Simulation summary

AFQMC on the volume (with the RPA's size correction) gives SrMgF4 [Cmc21] a bulk modulus by AFQMC of 70.7 GPa, a volume by AFQMC of 13.32 Å³ per atom and a correction by AFQMC to the volume of 0.4 %. Experimentally, SrMgF4 (P21) has a volume of 13.31 Å³/atom (298 K, diffraction).